First-principles data

rock-salt scandium(III) nitride, (001) surface plane, 11.2 Å film by PW91 => theoretical VBM–CBM gap 0.0 eV; vs measured: bulk ScN (Fm-3m): band gap 0.9 eV
ordered Sn₀.₂₅Ge₀.₇₅Se (space group No. 221) by HSE03 => theoretical VBM–CBM gap 0.0 eV
ordered In₀.₂Ga₀.₄Al₀.₄As (space group No. 8) by hybrid DFT (HSE06) => theoretical VBM–CBM gap 1.3 eV
bismuth disulfide (BiS₂) (space group No. 12), (001) surface plane, 4.4 Å film by PBE0@PBE => theoretical VBM–CBM gap 2.9 eV; vs measured: bulk BiS2 (C2/m): optical gap 1.1 eV (at an unstated temperature, by UV-Vis-NIR spectroscopy)
YZnPO (space group No. 166), (112̄0) surface plane, 5.8 Å film by DFT (PBEsol) => theoretical VBM–CBM gap 1.2 eV
Ti₄NbRu₅ (space group No. 83), (101) surface plane, 8.4 Å film by DFT (LDA) => theoretical VBM–CBM gap 0.0 eV
mohite (dicopper tin trisulfide), (010) surface plane, 17.2 Å film by DFT (PBEsol) (remark: doubtful: the gap is so narrow that the bands may be crossed or inverted) => theoretical VBM–CBM gap 0.1 eV
MgZnO2 (space group Cm), (010) surface, 8.2 Å film by DFT (PBEsol) => theoretical VBM–CBM gap 2.1 eV; vs measured: Mg0.5Zn0.5O (alloy): band gap 4.5 eV (film)
SnCSi₂₂ (space group No. 1) by mBJ => theoretical VBM–CBM gap 1.0 eV
Sr₂AgAuBi₂ (space group No. 187) by HSE06+D3(BJ) => theoretical VBM–CBM gap 0.0 eV
ZrSSe, nanosheet by hybrid DFT (HSE06) => theoretical VBM–CBM gap 1.5 eV
GaAl2P2As (space group Imm2), (010) surface, 17.8 Å film by HSE06@PBE => theoretical VBM–CBM gap 1.7 eV
InGaAlN₃ (space group No. 8), (010) surface plane, 9.8 Å film by DFT (LDA) => theoretical VBM–CBM gap 1.3 eV
TiCoNi2Al2 (space group Amm2) by DFT (r2SCAN) => theoretical VBM–CBM gap 0.0 eV
AlIn₂F₉ (space group No. 164) by DFT (PBEsol) => theoretical VBM–CBM gap 4.4 eV
SnPt₂S₆ (space group No. 162), nanosheet, 1 layer by HSE06@PBE => theoretical VBM–CBM gap 2.9 eV
Ge3N4, (0001) film, about 8 Å thick, with P for the outermost N by DFT (PBE) => theoretical VBM–CBM gap 1.0 eV
wurtzite ZnS (space group P63mc) by DFT (LDA) => theoretical VBM–CBM gap 2.0 eV; vs measured: band gap 3.91 eV (2H, 2 K, gap at Gamma)
Ga₃As₂Sb (space group No. 156), (112̄0) surface plane, 6.2 Å film by vdW-DF-cx (remark: doubtful: the gap is so narrow that the bands may be crossed or inverted) => theoretical VBM–CBM gap 0.1 eV
ordered Ga₀.₅Al₀.₅Sb (space group No. 160), (112̄0) surface plane, 8.7 Å film by HSE06@PBE => theoretical VBM–CBM gap 1.1 eV
Na₂CdPb (space group No. 216) by DFT (r2SCAN) => theoretical VBM–CBM gap 0.0 eV
ScNbSi2 (space group Pmn21), (100) surface, 7.4 Å film by hybrid DFT (HSE06) => theoretical VBM–CBM gap 0.0 eV
CuTe₂Cl (space group No. 14), nanosheet, 2 layers by DFT (LDA) => theoretical VBM–CBM gap 0.6 eV; vs measured: bulk CuTe2Cl (P21/c): optical gap 1.2 eV (single crystal, 298 K, spectral reflectance)
IrSbTe (space group No. 29) by DFT (PBEsol) => theoretical VBM–CBM gap 0.4 eV